First-principles data

[r2SCAN+rVV10] tetragonal BeCdSi2P4 (I-4, no. 82): atomic volume = 19 Å^3/atom
[r²SCAN] (31-3)-oriented monoclinic Nb7P4 surface (C2/m, no. 12): WF = 4.1 eV
[r2SCANh] triclinic Sr16Ge7O28(CO4) (P1, no. 1): calculated bandgap = 5.0 eV
[r²SCAN] tetragonal ErCu2Ge2 (I4/mmm, no. 139) (remark: 4f moments left out): magnetization M = 0.0 μB per atom
[the study of a defect (r2SCAN+rVV10, against HSE06's band edges)] Bi4As2Se3 (P-3m1), interstitial Co: defect formation energy at mid-gap under the most favorable growth conditions = 1.56 eV, interstitial formation energy at mid-gap (elemental reference) = 0.62 eV
[DD-r2SCANH with spin-orbit coupling] monoclinic bismuth disulfide (C2/m, no. 12): DD-r²SCANH direct–fundamental gap difference Eg,dir − Eg = 0.04 eV
[r²SCAN] (310)-oriented cubic TlPaO3 surface (Pm-3m, no. 221): specific surface energy = 0.9 J/m²
[r²SCAN] triclinic Sr3Ge2B6O16 (P-1, no. 2): atomic volume = 11 Å^3/atom [lab value: volume 10.87 Å³/atom (293 K, diffraction)]
[the study of a defect (r2SCAN, along one configuration coordinate)] polar orthorhombic zirconium(IV) oxide, substitutional nitrogen on the oxygen site (N_{O}): defect Huang-Rhys factor S = 18.5, room-temperature linewidth of the acceptor emission band = 0.631 eV
[the study of a defect (r2SCAN, against HSE06's band edges, with one trapped carrier's self-interaction removed)] tetragonal magnesium boronitride (P4/mmm, no. 123), substitutional nickel on the magnesium site (Ni_{Mg}): defect formation energy at mid-gap under the most favorable growth conditions = 1.24 eV, E_form (lowest-energy defect site, midgap EF, growth conditions favouring the defect) = 1.24 eV
[r²SCAN] hexagonal CrTa3S6 (P6322, no. 182): site magnetic moment (max.) = 2.89 μB, magnetisation μ0M = 0.20 T, Fermi-level spin polarization magnitude = 87 %, E(lowest non-FM order) − E(FM) = 22 meV per magnetic atom [lab value: saturation moment per atom 0.273 μB (2 K, M(H) magnetometry)]
[r²SCAN] (110)-oriented tetragonal ZnBeSe2 surface (I-42d, no. 122) (remark: on (110), nearest to Se and Zn): ΔE‡_diss(H2*, r²SCAN) = 1.10 eV, Ea(H2(g) dissociative adsorption, r2SCAN) = 1.042 eV, r2SCAN energy of H2 fragments coadsorbed on neighboring sites = 0.93 eV, ETS for H2 dissociation in r2SCAN = 1.04 eV
[r²SCAN] K4NiO4 (P42/nmc): theoretical density = 2.93 g cm⁻³, energy above the convex hull of competing phases = 32 meV per atom, atomization energy per atom = 3.44 eV/atom
[r²SCAN] monoclinic YSb3Se6 (P21/m, no. 11): optical dielectric constant calculated with r2SCAN = 11.48
[the study of adsorption in the RPA (on RPBE's orbitals and structures)] (110)-oriented beta-NiGa surface: RPA energy of atop CO relative to its most stable non-atop site = -0.27 eV, ΔE_RPA (top − best non-top site) for H adsorption = 0.25 eV
[r²SCAN] antiperovskite Pr3InN (Pm-3m), (110) surface: specific surface energy = 1.1 J/m²
[the study of a defect (r2SCAN+rVV10, against HSE06's band edges)] monoclinic Ag2HgGeTeS3 (Cm, no. 8), interstitial carbon (C_{i}): defect formation energy at mid-gap under the most favorable growth conditions = 3.48 eV, interstitial formation energy at mid-gap (elemental reference) = 3.48 eV
[r²SCAN] orthorhombic BaPt2Al5 (Immm, no. 71): magnetization M = 0.0 μB per atom
[HSE] Er2Si2O7 (C2/m) (remark: 4f levels left out): calculated bandgap = 6.6 eV
[r²SCAN] monoclinic Ti3Ni7 (C2/m, no. 12): compression modulus = 201 GPa
[r²SCAN] hexagonal Zr5Pb3As (P63/mcm, no. 193): theoretical density = 9.56 g cm⁻³, energy above the convex hull of competing phases = -53 meV per atom, atomization energy per atom = 5.08 eV/atom, total density of states (TDOS) at EF = 0.44 per eV per atom
[a calculation of effective masses (r2SCAN on HSE06's structure, without spin-orbit coupling)] orthorhombic Ga2GeO5 (Cmcm, no. 63): splitting between the spin-up and spin-down conduction band minima = 0.00 eV, splitting between the lowest and next conduction bands at the conduction band minimum = 2.40 eV, minimum splitting between the top two valence bands near the VBM = 0.00 eV, hole effective mass in the lightest direction = 0.99 m_0, maximum eigenvalue of the hole effective-mass tensor = 4.30 m_0, splitting between the spin-up and spin-down valence band maxima = 0.00 eV
[r²SCAN] cubic Hf3CS3 (I4132, no. 214): shear modulus of elasticity = 88 GPa, Young's modulus of elasticity = 210 GPa
[r²SCAN] monoclinic Pb3TiO6 (C2/m, no. 12): compression modulus = 150 GPa